Simulation summary

| Crystal | Space group | System | Method | Remark | Result | expt. |
|---|---|---|---|---|---|---|
| D019 MgCd3 | P63/mmc | (0001) surface, 5.1 Å film | PBE | - | mean NN distance 3.124 Å; film thickness t from the outermost nuclear positions 2.644 Å; minimum interatomic distance 3.124 Å | - |
| In3AlN4 | Cm | Si replacing N (SiN) (site 3 of 4), site fraction 1/16 | PBEsol | - | cell parameter a 12.90 Å; lattice parameter b 3.425 Å; c-axis length 6.029 Å; average nearest-neighbor distance at the 4-coordinate dopant site 2.414 Å; volumetric strain based on volume per atom 4.112 % | - |
| TaNbMo2S8 | - | sheet | PBEsol | - | DOS within ~0.4 eV of EF 0.441 states/eV per atom | - |
| AlN | F-43m | P substituting for N, 1 in 27 | PBE | doubtful: it includes the strain energy of another functional's geometry | ΔE_sub 4.1 eV | - |
| (010) BaAl2Si2 surface | Pnma | t_film = 8.5 Å | PBE | - | ionization potential (IP) 3.7 eV | - |
| Hf3ZrSe8 | - | sheet | PBEsol | doubtful | electron effective mass m* 0.35 m_e | - |
| (100) TiWO5 surface | Pmn21 | t_film = 7.6 Å | vdW-DF-C09 | - | electron affinity χ 4.7 eV | - |
| B2CSe | R3m | atomically thin sheet, number of layers: 2 | PBE | - | hole effective mass mh* harmonically averaged over directions 0.252 m_e | - |
| Sn2BiSb3Te8 | Pm | - | SCAN | doubtful: it includes the strain energy of another functional's geometry | ΔEf 0.0 eV atom⁻¹ | - |
| MnCoBi2Sb2 | Pm | - | SevenNet-l3i5 (machine-learned potential) | - | cell volume per atom 23 Å³ per atom | - |
| (10-10) 6H-zinc sulfide surface | - | t_film = 11.1 Å | PBE | - | electron affinity χ 4.2 eV | ZnS (phase not stated): electron affinity = 3.9 eV (300 K) |
| MoCrSi2 | P21 | - | PBEsol | - | spin polarization near the Fermi level 15.24 %; largest atomic spin magnetic moment 1.020 μB | - |
| Si2CGe | P3m1 | (11-20) surface, 5.1 Å film | LDA | - | electron work function 4.9 eV | - |
| silver (Ag) | R-3m | (11-20) slab, t_film = 4.3 Å | CHGNet 0.3.0 (machine-learned potential) | - | specific surface energy 0.6 J m⁻² | Ag (Fm-3m): mean surface energy = 1.14 J/m² |
| carbon (C) | Fd-3m | (110) slab, H-capped slab of thickness 5.0 Å | HSE06@PBE | - | electron affinity χ 0.9 eV | - |
| Sc2BC2 | I4/mmm | neutral C vacancy (VC), 25-atom supercell, referenced to the pure elements | r2SCAN | - | E_form 2.2 eV | - |
| Mg2Zn | C2/m | - | LDA | doubtful: it includes the strain energy of another functional's geometry | ΔEf 0.0 eV atom⁻¹ | - |
| Tl2SeS | Ima2 | - | rev-vdW-DF2 | - | cell volume per atom 28 Å³ per atom | - |
| chalcopyrite copper aluminum disulfide | I-42d | - | r2SCAN | - | theoretical lowest direct bandgap 2.296 eV | band gap = 3.5 eV (optical absorption and thermoreflectance) |
| (110) B2 NiMn surface | - | t_film = 8.1 Å | revPBE | - | net spin moment 2.2 μB/atom | - |
| Zr3C2N | P-31m | O replacing C (OC) (site 1 of 3), site fraction 1/12 | r2SCAN | - | DOS within ~0.4 eV of EF 0.288 states/eV per atom | - |
| Ga7AlN8 | Cm | Si replacing N (SiN) (site 2 of 6), site fraction 1/24 | PBEsol | - | theoretical widest band gap in the vicinity of the Fermi level 0.913 eV; theoretical gap between the highest occupied and lowest unoccupied levels 0.096 eV | - |
| boron arsenide (BAs) | P-6m2 | atomically thin sheet, 1-layer slab | vdW-DF2 | - | ionization potential (IP) 5.1 eV | - |
| MgZnSiGeO6 | R3 | - | rigid-ion Morse (force field) | - | elastic stiffness coefficient c44 63.45 GPa; maximum phonon frequency at Γ (simulation cell) 893.4 1/cm; mixing enthalpy with respect to R3 MgZnGe2O6 and R3 MgZnSi2O6 9.067 meV atom⁻¹; Poisson's ratio from the Hill-averaged bulk and shear moduli 0.304; longitudinal wave speed cL in a polycrystal 7.976 km/s; speed of sound (shear waves, polycrystal) 4.232 km/s | - |